Computed values

Crystal & Symmetry & System & lab value & Functional & V/N [A^3/atom] \\
\hline
chalcopyrite zinc germanium arsenide & - & - & volume = 22.40 Å³/atom (diffraction) & PBEsol+D3(BJ) & 21.8 \\
ordered Ge0.5Si0.5C & R3m & -0.5% uniaxial strain along [0001] & - & GFN1-xTB (tight binding) & 12.2 \\